With r²SCAN, we obtain for ordered Ge$_{0.5}$Si$_{0.5}$O$_2$ [Cmmm] a cell volume per atom of 8.6 A^3/atom.
Calculations on Co1 Ge1 Pt3 Si3 [Pm] ((010)-plane biaxial strain: +2%) with GGA-PBE yield a cell volume per atom of 15.0 A^3/atom.
Calculations on zinc-blende InP [F$\bar{4}$3m] with LDA yield a cell volume per atom of 24.6 A^3/atom. Experimentally, it has a volume of 25.41 Å³/atom (diffraction).
Calculations on Zr2Ni [I4/mcm] with GGA-PBEsol yield a cell volume per atom of 17.7 A^3/atom. Experiment gives it a volume of 18.47 Å³/atom (diffraction).
Calculations on Hf1 O6 Pb1 Sr1 Ti1 [Pmm2] (-2.4% strain applied along the [100] axis) with GGA-PBEsol yield a cell volume per atom of 13.0 A^3/atom.
With vdW-DF-C09, we obtain for 2H-WS$_2$ a cell volume per atom of 17.4 A^3/atom. As measured, it has a volume of 17.68 Å³/atom (diffraction).
With GGA-PBEsol, we obtain for zinc-blende AlSb (-0.8% strain applied along the [110] axis) a cell volume per atom of 29.1 A^3/atom. In experiments on unstrained AlSb (F-43m), the volume is 28.86 Å³/atom (diffraction).
Calculations on N4 Si2 Zr1 [I$\bar{4}$2d] with GGA-PBE yield a cell volume per atom of 10.7 A^3/atom.
With SevenNet-0 (machine-learned potential), we obtain for rock-salt SrSe (+1.2% strain applied along the [001] axis) a cell volume per atom of 31.5 A^3/atom. Experimentally, unstrained SrSe (Fm-3m) has a volume of 30.23 Å³/atom (diffraction).
Calculations on Bi1 S3 Sb1 [R3m] with MACE-MPA-0+D3(BJ) (machine-learned potential) yield a cell volume per atom of 24.8 A^3/atom.
With r²SCAN, we obtain for ordered W$_{0.5}$Mo$_{0.5}$N [Pmc2$_1$] ((100)-plane biaxial strain: +3%) a cell volume per atom of 10.6 A^3/atom.
With GGA-PBEsol, we obtain for the cerium zirconium oxide Ce$_3$ZrO$_8$ [C2/m] ((100)-plane biaxial strain: +0.75%) a cell volume per atom of 12.6 A^3/atom.